mBJ run on GaAlN2O8 (C2) (remark: doubtful) finished: hole mass (harmonic mean over directions) = 4.211 m_e
AM05+U run on CuGaSSe (Cc), -2.4% biaxial strain in the (100) plane finished: hole mass (harmonic mean over directions) = 0.307 m_e, energy relative to the unstrained cell = 10.84 meV/atom, mean in-plane stress, positive in tension = -3.663 GPa
LAK run on arsenic(III) iodide (AsI3) (R-3), +2% uniaxial strain along [1-100], other dimensions held finished: hole mass (harmonic mean over directions) = 1.867 m_e
PBE+D3 run on AlCl3 (C2/m), -2.4% biaxial strain in the (001) plane finished: hole mass (harmonic mean over directions) = 1.548 m_e, energy relative to the unstrained cell = 8.587 meV/atom, mean in-plane stress, positive in tension = -2.663 GPa
r2SCAN run on Sr2MgWO6 (I4/m), -3% biaxial strain in the (001) plane (remark: doubtful) finished: hole mass (harmonic mean over directions) = 8.135 m_e
PBEsol run on Li2GeMoO6 (R-3), at 2 GPa finished: hole mass (harmonic mean over directions) = 1.877 m_e
LDA run on ordered Sc0.5In0.5N (C2/m), +1.6% uniaxial strain along [001] finished: hole mass (harmonic mean over directions) = 0.519 m_e
MS2 run on La2YScO6 (Pm) (remark: doubtful) finished: hole mass (harmonic mean over directions) = 2.638 m_e
AM05 run on ScTaO4 (I-4m2), -3% uniaxial strain along [100] finished: hole mass (harmonic mean over directions) = 1.859 m_e, energy relative to the unstrained cell = 11.59 meV/atom, uniaxial stress, positive in tension = -9.388 GPa
LDA run on Ba3ZrHf2O9 (P4/mmm), -1.5% uniaxial strain along [001] (remark: doubtful) finished: hole mass (harmonic mean over directions) = 1.196 m_e
LDA run on PZT 50/50 (Pb2ZrTiO6) (I4mm), -2.4% biaxial strain in the (001) plane, other dimensions held finished: hole mass (harmonic mean over directions) = 0.450 m_e
PBE run on NaAlTe2 (I4/mcm) (remark: doubtful) finished: hole mass (harmonic mean over directions) = 0.656 m_e
PBEsol run on BeSc2P2S (P-6m2) finished: hole mass (harmonic mean over directions) = 0.377 m_e
rev-vdW-DF2 run on cubic perovskite potassium niobium oxide, -1.6% uniaxial strain along [111] (remark: doubtful) finished: hole mass (harmonic mean over directions) = 1.472 m_e
PBE run on ordered Zr0.25Ti0.75O2 (Cm), -3% biaxial strain in the (100) plane, other dimensions held (remark: doubtful) finished: hole mass (harmonic mean over directions) = 2.417 m_e
PBEsol run on monoclinic cadmium orthotellurate, +2% biaxial strain in the (001) plane finished: hole mass (harmonic mean over directions) = 1.389 m_e, mean in-plane stress, positive in tension = 3.708 GPa
PBEsol run on TaVO5 (P21/m) finished: hole mass (harmonic mean over directions) = 2.499 m_e
PBE run on Si2GeO6 (C2) (remark: doubtful) finished: hole mass (harmonic mean over directions) = 3.464 m_e
PBE run on yttrium scandate (YScO3) (P2/m), +1% biaxial strain in the (001) plane finished: hole mass (harmonic mean over directions) = 0.910 m_e, energy relative to the unstrained cell = 0.884 meV/atom, mean in-plane stress, positive in tension = 1.274 GPa
PBE run on TiSi2O6 (C222), +0.75% biaxial strain in the (001) plane (remark: doubtful) finished: hole mass (harmonic mean over directions) = 2.162 m_e
PBE+D4 run on ZnSiO3 (Cm), +2% biaxial strain in the (001) plane, other dimensions held (remark: doubtful) finished: hole mass (harmonic mean over directions) = 1.450 m_e
LDA run on ordered Sc0.8In0.2N (R-3m), +1% uniaxial strain along [11-20], other dimensions held finished: hole mass (harmonic mean over directions) = 0.378 m_e, energy relative to the unstrained cell = 1.382 meV/atom, uniaxial stress, positive in tension = 4.268 GPa
r2SCAN run on Mg2GeTiO6 (Cc) finished: hole mass (harmonic mean over directions) = 3.758 m_e
PBEsol run on Ba2YInSe5 (Cmc21), +1.5% biaxial strain in the (001) plane finished: hole mass (harmonic mean over directions) = 0.515 m_e, energy relative to the unstrained cell = 2.328 meV/atom, mean in-plane stress, positive in tension = 0.908 GPa
PBEsol run on NbVMoO8 (Cm), +2% uniaxial strain along [001], other dimensions held finished: hole mass (harmonic mean over directions) = 2.171 m_e, energy relative to the unstrained cell = 1.590 meV/atom, uniaxial stress, positive in tension = 2.356 GPa
PBEsol run on Pb2ZrHfO6 (Fm-3m) (remark: doubtful) finished: hole mass (harmonic mean over directions) = 0.727 m_e
PBEsol run on CsPbBr3 (Amm2), +1.2% uniaxial strain along [010] finished: hole mass (harmonic mean over directions) = 0.204 m_e, energy relative to the unstrained cell = 0.469 meV/atom, uniaxial stress, positive in tension = 0.349 GPa [experiment: unstrained CsPbBr3 (Pnma): hole mass 0.24 m_e (single crystal, angle-resolved photoelectron spectroscopy)]
PBE run on ordered Mg0.5Zn0.5O (R3m), -2.25% biaxial strain in the (10-10) plane (remark: doubtful) finished: hole mass (harmonic mean over directions) = 0.759 m_e
PBEsol run on tetragonal PbVO3, +0.75% biaxial strain in the (001) plane (remark: doubtful: the gap is so narrow that the bands may be inverted) finished: hole mass (harmonic mean over directions) = 4.078 m_e
PBE run on ordered In0.5Ga0.5S, isolated sheet, on the lattice of InGaSe2 (remark: doubtful) finished: hole mass (harmonic mean over directions) = 2.325 m_e
GLLB-SC run on WMoSSe3 (P3m1) finished: hole mass (harmonic mean over directions) = 0.874 m_e
PBEsol run on ZrSiC2 (R3m), +1.6% uniaxial strain along [0001], other dimensions held finished: hole mass (harmonic mean over directions) = 0.779 m_e, energy relative to the unstrained cell = 3.641 meV/atom, uniaxial stress, positive in tension = 5.589 GPa